DFT results

ordered Cs0.5Rb0.5H [R-3m], (11-20) slab, 6.6 Å thick by WC → calculated smallest direct gap 2.015 eV
ordered Cd0.8Zn0.2S0.4Se0.6 [Imm2], (100) slab, 8.3 Å thick by Stillinger-Weber (force field) → surface energy 0.85 J/m²
Cs2CaHgF6 [Fm-3m] by PBE → bulk modulus 49 GPa
ordered In0.2Ga0.8P0.6As0.4 [R3m] by MACE-MPA-0+D3(BJ) (machine-learned potential) → formation energy -0.30 eV per atom
anti-CdCl2-type Cs2O by PBEsol → volume 33.9 Å³ per atom; vs experiment: volume = 33.10 Å³/atom (diffraction)
vanadium niobium carbide (VNbC2) [P-6m2], N_C defect, substituted fraction x = 1/18 by PBEsol → density of states within about 0.4 eV of the Fermi level 0.791 states/eV per atom, spin polarisation near the Fermi level 0.08 %, largest spin moment on one atom 0.157 μB
γ-CuCl, (110) slab, 9.4 Å thick by HSE06 → electron affinity 3.73 eV
Hg2ZnSeTe2 [I-4m2], (100) slab, 6.7 Å thick by PBE → surface energy 0.17 J/m²
BiSbSeTe2, V_Te^0 defect (next to 2 Bi and 1 Sb) in a sheet, vs. pure elements, 20 atoms/cell by PBEsol → formation energy 1.43 eV
barium platinum silicide (BaPtSi3) [I4mm], La_Ba defect, substituted fraction x = 1/5 by rVV10 → density of states within about 0.4 eV of the Fermi level 0.327 states/eV per atom
GaAl5N3As3 [P3m1] by PBE+D4 → density of states within about 0.4 eV of the Fermi level 0.085 states/eV per atom
Ag6SbAsO8 [P23] by r2SCAN → volume 15.0 Å³ per atom